When a 2D sheet of SnGeBi$_{4}$S$_{8}$ in C2/m, #12 (2 layers) is calculated with HSE06, the calculated VBM–CBM gap is 1.13 eV.

When ordered Sn$_{0.5}$Ge$_{0.5}$O$_{2}$ in P$\bar{4}$2$_{1}$m, #113 is calculated with MACE-MPA-0 (machine-learned potential), the E$_{f}$ is -1.77 eV atom⁻¹.

When S substituting for Ge (next to 3 Ge and 1 Si) in SiGe in P21/m (under -1.2% of biaxial strain in the (001) plane ({110} on the underlying cubic axes), 1 in 16) is calculated with PBE, the lattice parameter a is 5.532 Å, the b is 3.925 Å, the c is 8.071 Å, the average nearest-neighbor distance at the 4-coordinate dopant site is 2.521 Å and the change in cell volume per atom is 1.085 %.

We ran GLLB-SC on Sn2SSe in P21/m and found that its electron band mass is 0.22 m_e.

We ran PBEsol on Y$_{2}$Sc$_{4}$InGaN$_{8}$ in Fmm2, #42 and found that its E$_{f}$ is -1.45 eV atom⁻¹.

We ran PBEsol on a neutral F vacancy in AlF3 in Pm-3m (32-atom cell) and found that its net μ$_{spin}$ per cell is 1 Bohr magnetons and its maximum spin magnetic moment on a single atom is 0.076 Bohr magnetons.

We ran HSE06@PBE on a 2D sheet of 3R-MoTe$_{2}$ (2 layers) (remark: doubtful) and found that its EA is 3.50 eV. When MoTe2 (P63/mmc) is measured, the electron affinity is 4.14 eV (film, 5.6 nm, UPS valence edge combined with the Tauc gap).

We ran r2SCAN on Ag$_{3}$Pb in Fm$\bar{3}$m, #225 and found that its D$_{calc}$ is 10.94 g/cm³, its mean nearest-neighbour distance is 2.969 Å, its lattice parameter a is 6.856 Å, its average distance from Pb to its 8 nearest neighbors is 2.969 Å and its average distance from Ag to its 8 nearest neighbors is 2.969 Å.

When P substituting for As in Cu2As in P4/nmm (12.5% P) is calculated with revPBE, the near-Fermi-level density of states (DOS, window half-width ≈ 0.4 eV) is 0.295 states/eV per atom.

When neutral antisite C on the Si sublattice (site 3 of 3) in 6H-SiC in P6$_{3}$mc, #186 (48-atom cell) is calculated with HSE06, the calculated largest energy gap near the Fermi level is 2.862 eV and the calculated E$_{gap}$ (HOMO-LUMO) is 2.862 eV. Experimentally, undoped SiC (6H, P63mc) has a band gap of 3.0 eV (UV-Vis-NIR transmission).

We ran PBE on the (100) surface of Hf2GeSi3 in C2 (6.6 Å film) (remark: doubtful: it includes the strain energy of another functional's geometry) and found that its specific surface energy is 1.71 J/m².

When Tl$_{6}$TaNbSe$_{8}$ in P$\bar{4}$3m, #215 is calculated with r2SCAN (remark: doubtful: it includes the strain energy of another functional's geometry), the E$_{f}$ is -0.71 eV atom⁻¹.

When a K$_{2}$HgO$_{2}$(100) slab in I4/mmm, #139 (7.8 Å film) is calculated with BLYP, the EA is 0.79 eV.

When an Al$_{2}$GaB$_{3}$N$_{3}$P$_{3}$(10$\bar{1}$0) slab in P31m, #157 (4.8 Å film) is calculated with r2SCAN, the EA is 3.82 eV.

We ran LDA on Ga substituting for W (site 3 of 4) in W4S7Se in Pm (12.5% Ga) (remark: doubtful) and found that its net μ$_{spin}$ per cell is 0.129 Bohr magnetons and its maximum spin magnetic moment on a single atom is 0.021 Bohr magnetons.

When a MgHf$_{2}$O$_{5}$(001) slab in Cmcm, #63 (5.2 Å film) is calculated with r2SCAN, the valence band maximum below the vacuum level is 5.69 eV.

We ran r2SCAN on Si substituting for P in Ga4AsPSb2 in Pm (1 in 4) and found that its substitution energy E$_{sub}$ is 1.23 eV.

We ran PBEsol on a Li$_{3}$Al$_{2}$GaO$_{6}$(010) slab in C2/m, #12 (4.3 Å film) and found that its mean nearest-neighbour distance is 1.862 Å, its distance between the top and bottom atomic planes of the slab is 2.922 Å and its shortest interatomic distance is 1.751 Å.

We ran rSCAN on TiGe$_{2}$O$_{6}$ in C222, #21 (remark: doubtful) and found that its directionally averaged hole effective mass (harmonic mean) is 3.329 m_e.

We ran PBE on Ta at the Mo position in WMoSTe$_{3}$ in P3m1, #156 (1 in 4) (remark: doubtful: it includes the strain energy of another functional's geometry) and found that its substitution energy E$_{sub}$ is -0.89 eV.

When Mg$_{2}$AgAu in Fm$\bar{3}$m, #225 is calculated with r2SCAN, the near-Fermi-level density of states (DOS, window half-width ≈ 0.4 eV) is 0.261 states/eV per atom and the ΔE$_{mix}$ vs. Pm$\bar{3}$m MgAg and Pm$\bar{3}$m MgAu is -22.22 meV per atom.

When a neutral Si vacancy (site 3 of 3) in Pb$_{3}$GeSi$_{3}$C$_{5}$ in P3m1, #156 (36-atom cell, from the pure elements) is calculated with PET-OMat-S (machine-learned potential), the energy of formation is 0.77 eV.

When a tetragonal WSi$_{2}$(110) slab (4.6 Å film) is calculated with PBEsol, the near-Fermi-level density of states (DOS, window half-width ≈ 0.2 eV) is 0.711 states/eV per atom.

When a Mn$_{2}$CoNiP$_{2}$(100) slab in Pmn2$_{1}$, #31 (5.1 Å film) is calculated with PBEsol, the mean nearest-neighbour distance is 2.220 Å, the distance between the top and bottom atomic planes of the slab is 3.634 Å and the shortest interatomic distance is 2.120 Å.